Task: estimate the MEAM (force field) result for Ni<sub>3</sub>Pd [Cmmm].
Answer: volume 12.2 Å³ per atom

Measurements on CaCO3 (R-3c) find a volume of 12.22 Å³/atom (diffraction).
Q: What does PBE give for calcite (calcium carbonate)?
A: The volume is 12.7 Å³ per atom.

Measurements on Si2N2O (Cmc21) find a volume of 11.70 Å³/atom (diffraction).
Task: estimate the LDA result for Si2N2O [Cmc21].
Answer: volume 11.5 Å³ per atom

Q: What does MACE-MPA-0 (machine-learned potential) give for Fe2Pt3Ni3 [Cmmm] (-3% uniaxial strain along [010])?
A: The volume is 13.1 Å³ per atom.

In experiments on LaCo2Si2 (I4/mmm), the volume is 16.27 Å³/atom (diffraction).
Q: What does PET-OMat-S (machine-learned potential) give for ThCr2Si2-type LaCo<sub>2</sub>Si<sub>2</sub> [I4/mmm]?
A: The volume is 16.1 Å³ per atom.

Task: estimate the PBEsol result for AgS [C2/c] (-1.6% biaxial strain in the (001) plane).
Answer: volume 18.7 Å³ per atom

When unstrained Ti (P63/mmc) is measured, the volume is 17.66 Å³/atom (diffraction).
Task: estimate the LDA result for hcp titanium (-2.4% equibiaxial strain in (10-10)).
Answer: volume 15.7 Å³ per atom

Q: What does PBEsol give for wolframite-type ScNbO4 [P2/c] (+1% biaxial strain in the (001) plane)?
A: The volume is 11.7 Å³ per atom.

Task: estimate the MACE-MPA-0 (machine-learned potential) result for YSc2GaN4 [P4mm].
Answer: volume 12.3 Å³ per atom

Q: What does PBE+U give for CaCo3Mn4O12 [Im-3]?
A: The volume is 10.2 Å³ per atom.

As measured, OsO4 (C2) has a volume of 16.43 Å³/atom (diffraction).
Task: estimate the PET-OMAD-S+D3(BJ) (machine-learned potential) result for osmium(VIII) oxide [C2/c].
Answer: volume 15.4 Å³ per atom

Task: estimate the PET-OMAD-S+D3(BJ) (machine-learned potential) result for In<sub>4</sub>Se<sub>3</sub>S [P3m1].
Answer: volume 26.6 Å³ per atom

Q: What does MACE-MPA-0 (machine-learned potential) give for molybdenum diphosphide [C2/m]?
A: The volume is 14.8 Å³ per atom.

Task: estimate the LDA result for CsSnIBr2 [P4/mmm] (-2% uniaxial strain along [110]).
Answer: volume 39.5 Å³ per atom

Q: What does r2SCAN give for GaAlSb<sub>2</sub> [C2/m] (+1% equibiaxial strain in (001))?
A: The volume is 23.5 Å³ per atom.

Q: What does PBE give for Sc<sub>5</sub>Ga<sub>2</sub>N<sub>7</sub> [R-3m] (+1.5% equibiaxial strain in (0001))?
A: The volume is 11.3 Å³ per atom.

Task: estimate the PET-OMAD-S (machine-learned potential) result for TaVN<sub>2</sub> [P-6m2] (+2% equibiaxial strain in (0001)).
Answer: volume 9.9 Å³ per atom

Q: What does PBE give for strontium cerate [P3m1] (+0.8% equibiaxial strain in (0001))?
A: The volume is 15.8 Å³ per atom.

As measured, TiCl4 (P21/c) has a volume of 29.62 Å³/atom (150 K, diffraction).
Task: estimate the LDA result for titanium(IV) chloride [P2/c].
Answer: volume 22.3 Å³ per atom

Measurements on Ni (Fm-3m) find a volume of 10.94 Å³/atom (293 K, diffraction).
Q: What does LDA give for nickel [Fm-3m]?
A: The volume is 10.0 Å³ per atom.

Task: estimate the PBE+D3(BJ) result for tungsten trisulphide [P4/nmm] (P = 4.5 GPa).
Answer: volume 25.0 Å³ per atom

Q: What does GFN1-xTB (tight binding) give for AlGa<sub>5</sub>N<sub>6</sub> [Amm2] (P = 1 GPa)?
A: The volume is 13.9 Å³ per atom.

Q: What does PBE give for Y<sub>3</sub>Co<sub>9</sub>Ni<sub>4</sub>B<sub>2</sub> [P6/mmm]?
A: The volume is 12.8 Å³ per atom.

Task: estimate the PBEsol result for TiZrGe [Cmcm] (+1.2% biaxial strain in the (001) plane).
Answer: volume 18.1 Å³ per atom

Q: What does vdW-DF-C09 give for GaBNP [P3m1] (at 2 GPa)?
A: The volume is 12.6 Å³ per atom.

Experiment gives LaFeO3 (Pnma) a volume of 12.14 Å³/atom (275 K, diffraction).
Task: estimate the PET-OMat-S (machine-learned potential) result for LaFeO3 [R3m].
Answer: volume 12.6 Å³ per atom

Task: estimate the LDA result for AuCuAl<sub>2</sub>O<sub>4</sub> [P-6m2] (P = 9 GPa).
Answer: volume 9.8 Å³ per atom

Q: What does GFN1-xTB (tight binding) give for GaAlP2 [Cm] (+0.8% biaxial strain in the (001) plane)?
A: The volume is 22.1 Å³ per atom.

Task: estimate the PBE+D3(BJ) result for In2PAs [R3m] (+2.4% biaxial strain in the (0001) plane).
Answer: volume 28.2 Å³ per atom

Task: estimate the PET-OMat-S (machine-learned potential) result for Ga<sub>2</sub>AlN<sub>3</sub> [P3m1].
Answer: volume 11.4 Å³ per atom

When SnO2 (P42/mnm) is measured, the volume is 11.97 Å³/atom (diffraction).
Task: estimate the SevenNet-0 (machine-learned potential) result for stannic oxide [C2/c].
Answer: volume 16.7 Å³ per atom

Q: What does revTPSS give for TeSe2 [P43212]?
A: The volume is 30.9 Å³ per atom.